When a cerium substitutional on silicon (site 2 of 2) in GeSi2N4 in Cc (1 out of 8) is calculated with HSEsol, the calculated largest energy gap near the Fermi level is 2.637 eV and the calculated HOMO-LUMO gap is 2.637 eV.
We ran LDA on the neutral selenium vacancy in B2CSe in R3m (cell size N_atoms = 28) and found that its calculated largest energy gap near the Fermi level is 1.440 eV and its calculated HOMO-LUMO gap is 1.440 eV.
When the neutral oxygen vacancy in Cd3ZnO4 in P-43m (cell size N_atoms = 32) is calculated with PBE+D3(BJ), the calculated largest energy gap near the Fermi level is 1.117 eV and the calculated HOMO-LUMO gap is 1.117 eV. When undoped Cd3ZnO4 (alloy, Fm-3m) is measured, the optical gap is 2.8 eV.
We ran PBE on N substituting for O (site 3 of 3) in GeSi2O6 in C2 (4.17% N) and found that its calculated largest energy gap near the Fermi level is 2.844 eV and its calculated HOMO-LUMO gap is 1.060 eV.
When MgZn3O4 in Amm2 is calculated with HSE06, the calculated largest energy gap near the Fermi level is 2.909 eV and the calculated HOMO-LUMO gap is 2.909 eV. Measurements on MgZn3O4 (alloy, P63mc) find a band gap of 3.83 eV (film, optical absorption).
We ran HSE06 on a neutral native oxygen interstitial in SnSiO4 in Cmmm (cell size N_atoms = 24) and found that its calculated largest energy gap near the Fermi level is 3.851 eV and its calculated HOMO-LUMO gap is 3.851 eV.
We ran PBEsol on the neutral sulfur vacancy (site 1 of 2) in Cd2SSe in R3m (cell size N_atoms = 32) and found that its calculated largest energy gap near the Fermi level is 0.956 eV and its calculated HOMO-LUMO gap is 0.956 eV.
When neutral interstitial oxygen in Se (selenium) in P3_121 (27-atom simulation cell, -0.8% equibiaxial strain parallel to (0001)) is calculated with HSE06@PBE, the calculated largest energy gap near the Fermi level is 0.691 eV and the calculated HOMO-LUMO gap is 0.691 eV. Experimentally, undoped Se (P3121) has a band gap of 1.86 eV.
We ran PBE on ZrMnO3 in R3c and found that its calculated largest energy gap near the Fermi level is 1.974 eV and its calculated HOMO-LUMO gap is 1.974 eV.
We ran HSEsol on a vanadium substitutional on titanium in anatase titania (+0.75% equibiaxial strain parallel to (001), V doping level 25%) (remark: doubtful) and found that its calculated largest energy gap near the Fermi level is 2.369 eV. When undoped TiO2 (anatase, I41/amd) is measured, the band gap is 3.3 eV (298 K, stated as direct).
When the neutral zinc vacancy (site 2 of 2) in Zn3Cd2MgO6 in C222 (cell size N_atoms = 24) is calculated with LDA, the calculated largest energy gap near the Fermi level is 0.599 eV and the calculated HOMO-LUMO gap is 0.000 eV.
When a phosphorus substitutional on germanium in GeSi7 in R3m (1 out of 4) is calculated with PBEsol, the calculated largest energy gap near the Fermi level is 0.325 eV and the calculated HOMO-LUMO gap is 0.000 eV.
When Ga3InO6 in Cm is calculated with HSE06@PBE, the calculated largest energy gap near the Fermi level is 3.595 eV and the calculated HOMO-LUMO gap is 3.595 eV. Experiment gives In0.5Ga1.5O3 (alloy, monoclinic beta-Ga2O3 type (dominant), C2/m) a band gap of 4.55 eV (film).
When a lead substitutional on indium in InSc2N3 in C2/m (with 25% lead) is calculated with PBEsol (remark: doubtful: the moment doesn't fit the electron count, so bands are partly filled on this k-mesh), the calculated largest energy gap near the Fermi level is 0.743 eV and the calculated HOMO-LUMO gap is 0.000 eV.
When Si2CO6 in C2 is calculated with HSE06@PBE, the calculated largest energy gap near the Fermi level is 8.275 eV and the calculated HOMO-LUMO gap is 8.275 eV.
When a neutral Si vacancy (site 1 of 2) in GeSi3O8 in C2/m (36-atom cell) is calculated with PBEsol (remark: doubtful: the moment doesn't fit the electron count, so bands are partly filled on this k-mesh), the calculated largest energy gap near the Fermi level is 3.797 eV and the calculated HOMO-LUMO gap is 0.000 eV.
When C substituting for N (next to 3 Ge) in Ge3Si3N8 in R3 (1 in 16) is calculated with HSE06@PBE (remark: doubtful), the calculated largest energy gap near the Fermi level is 2.349 eV.
When Mo4S3Se5 in Pm is calculated with PBE, the calculated largest energy gap near the Fermi level is 0.740 eV and the calculated HOMO-LUMO gap is 0.740 eV.
When a germanium substitutional on nitrogen (site 1 of 2) in beta-silicon nitride in P6_3/m (1 out of 16) is calculated with PBEsol (remark: doubtful), the calculated largest energy gap near the Fermi level is 1.173 eV. Measurements on undoped Si3N4 (amorphous) find a band gap of 5.0 eV (approximate value).
When a neutral Zn vacancy (site 1 of 2) in BeZn3O4 in I-42m (32-atom cell) is calculated with HSE06@PBE (remark: doubtful), the calculated largest energy gap near the Fermi level is 1.607 eV.
When InGaSeTe in R3m is calculated with r²SCAN+D3(BJ), the calculated largest energy gap near the Fermi level is 0.382 eV and the calculated HOMO-LUMO gap is 0.382 eV.
We ran PBE0 on AlGa2P2As in P3m1 and found that its calculated largest energy gap near the Fermi level is 2.906 eV and its calculated HOMO-LUMO gap is 2.906 eV.
When InScN2 in R-3m ((0001) biaxial strain ε = +1.2% (a {111} plane of the underlying cubic structure)) is calculated with PBE, the calculated largest energy gap near the Fermi level is 1.952 eV and the calculated HOMO-LUMO gap is 1.952 eV.
We ran PBE+D3(BJ) on ZnMg3O4 in R-3m and found that its calculated largest energy gap near the Fermi level is 3.149 eV and its calculated HOMO-LUMO gap is 3.149 eV.
We ran PBE on the neutral cadmium vacancy in Zn3CdS4 in P3m1 (cell size N_atoms = 32) and found that its calculated largest energy gap near the Fermi level is 1.908 eV and its calculated HOMO-LUMO gap is 0.000 eV. Measurements on Cd0.25Zn0.75S (alloy, P63mc) find a band gap of 3.2 eV (film, optical absorption).
We ran HSE06 on Ga3InN4 in P3m1 and found that its calculated largest energy gap near the Fermi level is 1.886 eV and its calculated HOMO-LUMO gap is 1.886 eV. When In0.25Ga0.75N (alloy, wurtzite, P63mc) is measured, the band gap is 2.71 eV (film, spectroscopic ellipsometry).
When HfTiO4 (hafnium titanate) in P-42_1m is calculated with HSE06, the calculated largest energy gap near the Fermi level is 3.937 eV and the calculated HOMO-LUMO gap is 3.937 eV. In experiments on HfTiO4 (orthorhombic, Pbcn), the optical gap is 3.42 eV (nanostructure, nanocrystalline sputtered film, allowed indirect transition, optical transmission).
We ran PBEsol on the neutral indium vacancy in In2Sc3N5 in C2/m (cell size N_atoms = 30) (remark: doubtful: the moment doesn't fit the electron count, so bands are partly filled on this k-mesh) and found that its calculated largest energy gap near the Fermi level is 1.249 eV and its calculated HOMO-LUMO gap is 0.000 eV.
We ran HSE06@PBE on InAlO3 in R3c and found that its calculated largest energy gap near the Fermi level is 4.035 eV and its calculated HOMO-LUMO gap is 4.035 eV.
We ran PBEsol on Ba substituting for Y (site 2 of 2) in Y2ScInN4 in Cm (25% Ba) and found that its calculated largest energy gap near the Fermi level is 0.938 eV and its calculated HOMO-LUMO gap is 0.000 eV.
When the neutral germanium vacancy in GeSi5 in P-1 (cell size N_atoms = 24) is calculated with HSE06@PBE (remark: doubtful: the cell, or its vacuum, may be too small for this result), the calculated largest energy gap near the Fermi level is 0.773 eV and the calculated HOMO-LUMO gap is 0.773 eV.
We ran HSE06@PBE on GeSiO4 in P-421m and found that its calculated largest energy gap near the Fermi level is 4.963 eV and its calculated HOMO-LUMO gap is 4.963 eV.